DFT results

formula; symmetry; case; functional; calculated lowest direct band-gap energy E_dir [eV]; expt.
Cs₂SiF₆; No. 225; (110) slab, 12.5 Å slab; HSE06@PBE; 8.590; -
Li₂MgPb; No. 194; (0001) slab, 4.3 Å slab; RPBE; 0.196; -
HfSSe; C2/m; -; LDA; 0.471; -
tetragonal SiS₂; -; (110) slab, 12.0 Å slab; PBE; 2.506; -
alpha-cristobalite SiO₂; No. 92; (100) slab, 7.6 Å slab; PBE; 5.496; bulk SiO2 (P42/mnm): optical gap = 8.75 eV (single crystal, 290 K, optical absorption threshold)
rutile GeO₂; No. 136; (110) slab, 9.5 Å slab; HSE06@PBE; 2.808; bulk GeO2 (rutile, P42/mnm): band gap = 4.6 eV
Ba₂HfO₄; No. 139; (001) slab, 20.4 Å slab; HSE06@PBE; 4.227; -
cubic ZrOS; -; (001) slab, 11.4 Å slab; HSE06; 2.951; -